DFT results

PBE gives La substituting for Y in YAl2 (space group Fd-3m) (1 in 8) a substitution energy of 0.3 eV.
SCAN predicts that neutral V_Se (site 1 of 2) in Hf3S4Se2 (space group P3m1, No. 156) (supercell size: 36 atoms) (remark: doubtful: the moment doesn't fit the electron count, so bands are partly filled on this k-mesh) has a net spin moment of the cell of 1.688 μB and a largest spin moment on one atom of 0.257 μB.
HSE06@PBE gives a two-dimensional (2D) nanosheet of GaSBr (space group Pmmn, No. 59) (2-layer) an ionization energy of 7.0 eV.
PBE gives a (010) slab of InAl2P3 (space group Imm2, No. 44) (film thickness 5.9 Å) an electron affinity of 5.2 eV.
r²SCAN+D3(BJ) predicts that Hf2ZrTiS8 (space group P2/m, No. 10) (remark: doubtful) has an electron effective mass of 0.77 electron masses.
MACE-MPA-0 (machine-learned potential) gives α-cristobalite SiO2 (space group P41212) a volume of 16 Å³ per atom. Measurements on SiO2 (P41212) find a volume of 14.40 Å³/atom (338 K, diffraction).
GLLB-SC predicts that Os3RuP8 (space group C2/m, No. 12) has an electron effective mass of 0.69 electron masses.
PBEsol gives cubic aluminium phosphide a mean electronic relative permittivity of 8.323, a long-wavelength refractive index (mean over directions) of 2.885 and a birefringence (extraordinary less ordinary index) of 0.000. Experiment gives it an electronic permittivity of 7.5 (300 K) and a refractive index of 3 (zincblende, 300 K).
PET-OMat-S (machine-learned potential) predicts that Pt9GaSn2 (space group P-3m1, No. 164) has a shear modulus (Hill average) of 55.94 GPa, a Young's modulus (Hill average) of 153.3 GPa, a highest zone-centre vibration of the computed cell of 177.1 cm⁻¹, an energy of mixing from Pt3Ga and Pt3Sn in the Pm-3m structure of -0.566 meV/atom, a Poisson's ratio (Hill average) of 0.370 and a longitudinal speed of sound in a polycrystal of 3.929 km/s.
AM05 predicts that a (11-20) film of CdSiP2 (about 8 Å thick (on the ordered crystal's own axes)) has an electron affinity of 4.5 eV.
rev-vdW-DF2 gives a (10-10)-oriented film of zirconium monogermanide (thickness ≈ 10 Å) (remark: doubtful) a density of states within about 0.2 eV of the Fermi level of 0.298 states/eV per atom.
PET-OMAD-S (machine-learned potential) gives neutral V_Ta in NbTaTi2Si4 (space group Pmmm, No. 47) (32-atom cell, μi = μi(pure element)) a formation energy of 1.7 eV.
PBE gives ScHf3 (space group P63/mmc) a density of states within about 0.2 eV of the Fermi level of 0.737 states/eV per atom.
PBEsol gives α-LiAlO2 (space group R-3m) a computed widest gap near the Fermi level of 6.378 eV and a computed gap between filled and empty levels of 6.378 eV.
PBEsol gives YInScAlN4 (space group Cm, No. 8) a formation energy of -1.1 eV per atom.
Stillinger-Weber (force field) gives Zn5S2Se2Te (space group Imm2, No. 44) a shear modulus (Hill average) of 34.88 GPa, a Young's modulus (Hill average) of 92.32 GPa, a Poisson's ratio (Hill average) of 0.324, a longitudinal speed of sound in a polycrystal of 5.228 km/s, a transverse speed of sound in a polycrystal of 2.670 km/s and an elastic Debye temperature of 313.3 K.
PET-OMAD-S (machine-learned potential) gives a (110) slab of boron antimonide (space group F-43m, No. 216) (film thickness 7.4 Å) a surface energy of 1.3 J/m².
r2SCAN predicts that neutral V_Si (site 6 of 6) in HfZrTi2Si8 (space group Amm2, No. 38) (36-atom cell, μi = μi(pure element)) has a formation energy of 1.4 eV.
optB88-vdW predicts that HfTaS3Se (space group P3m1, No. 156) has a density of states within about 0.4 eV of the Fermi level of 0.322 states/eV per atom.
r2SCAN predicts that neutral In_Ga in GaInO3 (space group R32, No. 155) (supercell size: 40 atoms) has a mean outward shift of the defect site's first shell of neighbours of 0.117 Å and a largest shift of a host atom of 0.159 Å.
LDA predicts that a (110) slab of elemental silver (film thickness 7.1 Å) has a mean distance to the nearest neighbour of 2.763 Å, a distance between the film's outermost nuclei of 5.512 Å and a shortest distance between two atoms of 2.756 Å.
HSE06 gives Te_Cl in rock-salt cesium chloride (space group Fm-3m, No. 225) (substituted fraction x = 1/16) a computed widest gap near the Fermi level of 2.842 eV, a computed gap between filled and empty levels of 1.248 eV, a net spin moment of the cell of 1 μB and a largest spin moment on one atom of 0.468 μB. When undoped CsCl (CsCl type, Pm-3m) is measured, the band gap is 8.3 eV (mostly low-temperature values).
PET-OMat-S (machine-learned potential) gives a sheet of WVSeS3 an energy of mixing from WVS4 and WVSe4 as such sheets of 1.309 meV/atom.
PBE predicts that O substituting for C in rock-salt NbC (space group Fm-3m) (1 in 16) (remark: doubtful: it includes the strain energy of another functional's geometry) has a substitution energy of -3.0 eV.